We ran r2SCAN+SOC on a Zr-on-vanadium substitution in A15 V3Ir (1 out of 24) and found that its energy of substitution is 0.88 eV.
When Cd3SSeTe [P6_3mc, no. 186] is calculated with HSE06, the lattice parameter a is 4.383 Å, the lattice parameter c is 21.49 Å, the mass density is 5.348 g/cm³, the average nearest-neighbor distance ⟨d_NN⟩ is 2.635 Å and the shortest interatomic distance is 2.552 Å.
When a neutral Ru vacancy in LaRuSn [C2/m] (36-atom cell) is calculated with PBEsol, the density of states within about 0.4 eV of the Fermi energy is 0.530 states/eV per atom.
We ran r2SCAN on the (11-20) facet of calcium nitride bromide [R-3m, no. 166] (7.3 Å thick layer) and found that its CBM depth below vacuum is 1.56 eV.
When a Be-on-Mg substitution in MgPt3O6 [Cmmm, no. 65] (1 out of 4) is calculated with mBEEF (remark: doubtful: it includes the strain energy of another functional's geometry), the energy of substitution is 2.19 eV.
When P substituting for Si (next to 3 C) in Ge2SiC [Pm] (1 in 6) is calculated with r2SCAN, the lattice parameter a is 6.190 Å, the lattice parameter b is 3.613 Å, the lattice parameter c is 8.599 Å, the ⟨d_NN⟩ (dopant site, 3-fold coordination) is 2.059 Å and the change in cell volume per atom is 0.377 %.
We ran r2SCAN on a neutral Sr monovacancy in SrY3Zn4 [P4/mmm, no. 123] (periodic cell with 32 atoms) (remark: doubtful: the result may have an error that comes from the set-up or the analysis) and found that its average outward displacement of the defect's nearest neighbors is -0.106 Å.
We ran r2SCAN on the (100) facet of Na2AgAsS4 [I-4, no. 82] (10.5 Å thick layer) and found that its ionization energy is 5.80 eV.
We ran LDA on Nb substituting for Pt in PtTe2 [P-3m1] (11.1% Nb) and found that its density of states within about 0.4 eV of the Fermi energy is 0.416 states/eV per atom.
When neutral Ga on the Sn site in In6GaSn2 [C2/m, no. 12] (periodic cell with 27 atoms) is calculated with SCAN+rVV10, the density of states within about 0.4 eV of the Fermi energy is 0.438 states/eV per atom.
When a neutral Si vacancy (site 5 of 15) in SnSi15 [P3m1] (64-atom cell, Si-rich) is calculated with MACE-MPA-0 (machine-learned potential) (remark: doubtful: the cell, or its vacuum, may be too small for this result), the ΔE_f is 2.89 eV.
We ran r2SCAN on D022 tantalum trialuminide and found that its density of states within about 0.4 eV of the Fermi energy is 0.165 states/eV per atom.
When the (100) facet of CdVO3 [Pnma, no. 62] (14.3 Å thick layer) is calculated with r2SCAN, the net magnetic moment μ is 0.20 μB per atom.
When the (11-20) facet of MgCdZn2Te4 [R3m, no. 160] (4.4 Å thick layer) is calculated with HSE06, the ionization energy is 6.06 eV.
When Pb6Se5Te [P-3m1, no. 164] is calculated with PET-OMAD-S (machine-learned potential), the E_form is -0.50 eV/atom.
When an In-on-B substitution in cubic boron nitride (1 out of 27) is calculated with SCAN+rVV10, the energy of substitution is 10.51 eV.
When the (101) facet of Mn5Fe2Ni3 [P4/mmm, no. 123] (11.2 Å thick layer) is calculated with PBEsol, the calculated E_g is 0.00 eV.
When the (100) facet of Li2TlMnBr6 [P-1, no. 2] (20.8 Å thick layer) is calculated with PET-OMat-S (machine-learned potential), the surface energy σ is 0.09 J m⁻².
Measurements on bulk NaOsO3 (Pnma) find a band gap of 0.1 eV (extrapolated to 0 K, by optical conductivity). We ran vdW-DF on the (100) surface of NaOsO3 [Pnma] (10.7 Å film) and found that its calculated E_g is 0.00 eV.
We ran HISS on the (100) facet of Cs2NiBr5 [I4mm, no. 107] (11.3 Å thick layer) and found that its maximum spin magnetic moment on a single atom is 1.308 Bohr magnetons.
When the (110) facet of Mg5ZnO6 [P-4m2, no. 115] (11.9 Å thick layer) is calculated with rigid-ion Morse (force field), the surface energy σ is 0.85 J m⁻².
We ran r2SCAN+SOC on a Si-on-C substitution in W2Cr2CN3 [P-6m2, no. 187] (1 out of 4) (remark: doubtful: it includes the strain energy of another functional's geometry) and found that its energy of substitution is 1.46 eV.
We ran HSE06 on W substituting for Y in AlB2-type YB2 [P6/mmm] (1 in 18) and found that its density of states within about 0.4 eV of the Fermi energy is 0.222 states/eV per atom.
We ran TM on LaGa2Al2 [I4/mmm] and found that its density of states within about 0.4 eV of the Fermi energy is 0.425 states/eV per atom.